crystal	functional	elastic constant C33 [GPa]	elastic constant C44 [GPa]	elastic constant C66 [GPa]	experiment
brucite (Mg(OH)₂)	DFT-LDA	111	37.0	65.8	C33 46.3 GPa (brucite, trigonal, single crystal, 300 K, Brillouin scattering), C44 21.7 GPa (brucite, trigonal, single crystal, 300 K, Brillouin scattering)